First-principles data

cubic ordered GaSb₀.₇₅P₀.₂₅ (P-43m)
functional: PBEsol+D3
near-Fermi-level density of states (DOS, window half-width ≈ 0.4 eV): 0.055 states/eV per atom

monoclinic Bi1 Na3 O4 (P2/c)
functional: r2SCAN
computed widest band gap in the vicinity of the Fermi level: 2.531 eV
computed energy separation between the highest filled and lowest empty states: 1.602 eV
lab value: band gap 2.61 eV (monoclinic, powder)

orthorhombic B1 Fe1 Ni1 (110) (Fmmm), thickness t = 5.3 Å
functional: PBEsol
net magnetization: 0.80 μB per atom

monoclinic Al1 N6 Sc3 Y2 (010) (C2/m), thickness t = 4.9 Å
functional: rVV10
remark: doubtful: it includes the strain energy of another functional's geometry
E_surf: 2.73 J m⁻²

L12 Pd₃Fe, neutral Fe monovacancy (VFe), supercell of 32 atoms, under palladium-rich conditions
functional: PET-OMat-S (machine-learned potential)
E_form: 0.91 eV

orthorhombic Cl1 Cs1 O3 (100) (Pmn2₁), thickness t = 6.6 Å
functional: PBE
E_surf: 0.12 J m⁻²

cubic hafnium orthosilicate (HfSiO₄) (F-43m), (110) slab, thickness t = 5.8 Å
functional: PBE
VBM depth below vacuum: 7.69 eV

orthorhombic Hf1 O5 W1 (Pmma), neutral Hf monovacancy (VHf), 28-atom supercell
functional: PBEsol
remark: doubtful
maximum local spin moment: 0.960 μB